DFT results

orthorhombic Ru2Mo2CN in Imm2; PET-OMAD-S (machine-learned potential); shear modulus (Hill average) 107.6 GPa; Young's modulus (Hill average) 287.2 GPa; Poisson's ratio (Hill average) 0.335; longitudinal speed of sound in a polycrystal 6.593 km/s; transverse speed of sound in a polycrystal 3.287 km/s; elastic Debye temperature 484.0 K
ScZnIn2 in P4/mmm; PET-OMAD-S (machine-learned potential); shear modulus (Hill average) 37.58 GPa; Young's modulus (Hill average) 95.98 GPa; elastic constant C11 117.0 GPa; elastic constant C12 49.90 GPa; elastic constant C13 50.28 GPa; elastic constant C33 111.1 GPa
tetragonal Cu4Au2Pt in I4/mmm; EAM (force field) (remark: doubtful: it relaxed to a cell whose proportions differ from the given one's by over 8%); shear modulus (Hill average) 30.02 GPa; Young's modulus (Hill average) 82.69 GPa; elastic constant C11 178.2 GPa; elastic constant C12 62.04 GPa; elastic constant C13 97.86 GPa; elastic constant C33 138.6 GPa
trigonal Pt3Ti2ZrSi3 in P3m1; PET-OMat-S (machine-learned potential); shear modulus (Hill average) 68.76 GPa; Young's modulus (Hill average) 180.1 GPa; elastic constant C11 257.5 GPa; elastic constant C12 110.3 GPa; elastic constant C13 104.5 GPa; elastic constant C33 263.5 GPa
MgGeN2 in R-3m; PBEsol; shear modulus (Hill average) 152.4 GPa; Young's modulus (Hill average) 363.8 GPa; elastic constant C11 454.4 GPa; elastic constant C12 114.2 GPa; elastic constant C13 54.00 GPa; elastic constant C33 432.4 GPa
triclinic ordered ZnSn0.5Ge0.5P0.5As1.5 in P1; PBEsol; shear modulus (Hill average) 37.93 GPa; Young's modulus (Hill average) 95.85 GPa; highest zone-centre vibration of the computed cell 341.2 cm⁻¹; energy of mixing from Zn2Ge2PAs3 and Zn2Sn2PAs3 in the C2 structure 5.554 meV/atom; Poisson's ratio (Hill average) 0.263; longitudinal speed of sound in a polycrystal 4.754 km/s
rhombohedral In5N3P2 in R-3m; PET-OMat-S (machine-learned potential); shear modulus (Hill average) 42.73 GPa; Young's modulus (Hill average) 113.2 GPa; elastic constant C11 159.1 GPa; elastic constant C12 96.04 GPa; elastic constant C13 76.27 GPa; elastic constant C33 157.2 GPa
tetragonal W2VZr in P4/mmm; SevenNet-l3i5 (machine-learned potential) (remark: doubtful: it relaxed to a cell whose proportions differ from the given one's by over 8%); shear modulus (Hill average) 38.72 GPa; Young's modulus (Hill average) 108.7 GPa; elastic constant C11 249.9 GPa; elastic constant C12 176.9 GPa; elastic constant C13 172.0 GPa; elastic constant C33 190.0 GPa
triclinic BaBS3 in P1; r2SCAN; shear modulus (Hill average) 12.10 GPa; Young's modulus (Hill average) 31.62 GPa; Poisson's ratio (Hill average) 0.306; longitudinal speed of sound in a polycrystal 3.711 km/s; transverse speed of sound in a polycrystal 1.960 km/s
trigonal ordered Ba0.5Ca0.5AuSb in P-3m1; PBEsol; shear modulus (Hill average) 30.25 GPa; Young's modulus (Hill average) 76.61 GPa; elastic constant C11 134.3 GPa; elastic constant C12 58.69 GPa; elastic constant C13 27.41 GPa; elastic constant C33 56.42 GPa
cubic lithium hydride in Fm-3m; PBEsol; shear modulus (Hill average) 45.33 GPa; Young's modulus (Hill average) 97.06 GPa; elastic constant C11 92.06 GPa; elastic constant C12 10.42 GPa; elastic constant C44 48.57 GPa; highest zone-centre vibration of the computed cell 1058 cm⁻¹ [expt.: shear modulus = 36 GPa (isotropic average of measured elastic constants), Young's modulus = 78.1 GPa (polycrystal, 298 K, 6Li isotope, ultrasound), C11 = 65.31 GPa (single crystal, 298 K, natural Li isotopes, adiabatic), C12 = 15 GPa (single crystal, ultrasonic), C44 = 45.01 GPa (single crystal, 298 K, natural Li isotopes, adiabatic)]
zircon-type scandium orthovanadate in I4_1/amd; PBEsol; shear modulus (Hill average) 47.11 GPa; Young's modulus (Hill average) 128.8 GPa; energy relative to the I41/a structure -22.64 meV/atom; Poisson's ratio (Hill average) 0.367; longitudinal speed of sound in a polycrystal 7.678 km/s
trigonal GaIn2NSb2 in P3m1; PBEsol; shear modulus (Hill average) 22.20 GPa; Young's modulus (Hill average) 58.81 GPa; elastic constant C11 82.43 GPa; elastic constant C12 40.51 GPa; elastic constant C13 36.45 GPa; elastic constant C33 115.6 GPa
trigonal Mo4TaCN4 in P3m1; SevenNet-0 (machine-learned potential); shear modulus (Hill average) 113.0 GPa; Young's modulus (Hill average) 304.6 GPa; elastic constant C11 455.8 GPa; elastic constant C12 256.4 GPa; elastic constant C13 227.7 GPa; elastic constant C33 718.1 GPa
LiSr2NTe in P4/mmm; PBEsol; shear modulus (Hill average) 37.63 GPa; Young's modulus (Hill average) 90.29 GPa; elastic constant C11 110.0 GPa; elastic constant C12 22.86 GPa; elastic constant C13 26.77 GPa; elastic constant C33 81.47 GPa
monoclinic ordered Al0.5Ga0.5As0.5Sb0.5 in Cc; MACE-MPA-0 (machine-learned potential); shear modulus (Hill average) 28.75 GPa; Young's modulus (Hill average) 73.62 GPa; highest zone-centre vibration of the computed cell 313.7 cm⁻¹; energy of mixing from Al2AsSb and Ga2AsSb in the I-42d structure -2.697 meV/atom; Poisson's ratio (Hill average) 0.280; Vickers hardness (empirical estimate) 4.341 GPa
tetragonal ordered Cd0.25Hg0.5Zn0.25Te in P-4m2; LDA; shear modulus (Hill average) 16.49 GPa; Young's modulus (Hill average) 44.38 GPa; elastic constant C11 73.77 GPa; elastic constant C12 28.55 GPa; elastic constant C13 40.99 GPa; elastic constant C33 61.23 GPa
SnSi5C6 in P3m1; PET-OMAD-S (machine-learned potential); shear modulus (Hill average) 146.8 GPa; Young's modulus (Hill average) 352.2 GPa; elastic constant C11 409.8 GPa; elastic constant C12 106.1 GPa; elastic constant C13 61.80 GPa; elastic constant C33 480.4 GPa
hexagonal Ti4SiC2Sb in P-6m2; SevenNet-l3i5 (machine-learned potential); shear modulus (Hill average) 64.23 GPa; Young's modulus (Hill average) 167.7 GPa; elastic constant C11 226.7 GPa; elastic constant C12 101.2 GPa; elastic constant C13 100.8 GPa; elastic constant C33 231.8 GPa
tetragonal MgAuCaSi2 in I-4m2; PET-MAD-S 1.6 (machine-learned potential); shear modulus (Hill average) 42.55 GPa; Young's modulus (Hill average) 107.2 GPa; elastic constant C11 128.9 GPa; elastic constant C12 33.55 GPa; elastic constant C13 49.98 GPa; elastic constant C33 152.5 GPa
Zr2SnN in P63/mmc; MACE-MPA-0 (machine-learned potential); shear modulus (Hill average) 77.65 GPa; Young's modulus (Hill average) 201.4 GPa; elastic constant C11 265.7 GPa; elastic constant C12 115.6 GPa; elastic constant C13 120.7 GPa; elastic constant C33 242.4 GPa
hexagonal AlTi4SiC2 in P-6m2; MACE-MPA-0 (machine-learned potential); shear modulus (Hill average) 96.86 GPa; Young's modulus (Hill average) 239.3 GPa; elastic constant C11 296.9 GPa; elastic constant C12 116.7 GPa; elastic constant C13 77.23 GPa; elastic constant C33 237.5 GPa
trigonal PdKNaC2 in P3m1; LDA; shear modulus (Hill average) 17.92 GPa; Young's modulus (Hill average) 47.73 GPa; elastic constant C11 43.80 GPa; elastic constant C12 24.02 GPa; elastic constant C13 16.85 GPa
Zn2InSb2 in P-3m1; PBEsol; shear modulus (Hill average) 10.07 GPa; Young's modulus (Hill average) 28.28 GPa; Poisson's ratio (Hill average) 0.404